{"compound": "monoclinic Na5Bi4Se9", "space_group": "#12", "method": "r2SCAN+rVV10", "atomic volume [Å3/atom]": 26.0}
{"compound": "tetragonal La3Ni4P4O2", "space_group": "#139", "method": "DFT (r2SCAN)", "atomic volume [Å3/atom]": 16.4}
{"compound": "orthorhombic CsInI4", "space_group": "#22", "method": "DFT-PBE", "atomic volume [Å3/atom]": 145.2, "experimental value": "CsInI4 (P21/c): volume = 47.41 Å³/atom (diffraction)"}
{"compound": "orthorhombic Re2P", "space_group": "#62", "system": "nonmagnetic calculation", "method": "DFT (r2SCAN)", "atomic volume [Å3/atom]": 13.6, "experimental value": "Re2P (Pnma): volume = 13.62 Å³/atom (diffraction)"}
{"compound": "tetragonal SrLa2Al2O7", "space_group": "#139", "method": "r2SCANh", "atomic volume [Å3/atom]": 12.9}
{"compound": "tetragonal GaBN2", "space_group": "#122", "method": "DFT-PBE", "atomic volume [Å3/atom]": 8.4}
{"compound": "monoclinic ThCI", "space_group": "#12", "method": "r2SCAN+rVV10", "atomic volume [Å3/atom]": 26.6}
{"compound": "BaSrCaP2", "space_group": "P21/m", "method": "r2SCANh", "atomic volume [Å3/atom]": 32.6}
{"compound": "rhombohedral FeAlO3", "space_group": "#155", "method": "r2SCAN+U", "atomic volume [Å3/atom]": 9.3, "experimental value": "FeAlO3 (Pna21): volume = 9.82 Å³/atom (30 K, diffraction)"}
{"compound": "orthorhombic HBO2", "space_group": "#33", "method": "DFT (r2SCAN)", "atomic volume [Å3/atom]": 6.8, "experimental value": "HBO2 (P21/c): volume = 8.88 Å³/atom (diffraction)"}
{"compound": "monoclinic LaTaO4", "space_group": "#15", "method": "hybrid DFT (HSE06)", "atomic volume [Å3/atom]": 14.0, "experimental value": "LaTaO4 (Cmc21): volume = 13.72 Å³/atom (diffraction)"}
{"compound": "tetragonal CsLi3Hg2S4", "space_group": "#119", "method": "DFT (r2SCAN)", "atomic volume [Å3/atom]": 23.1}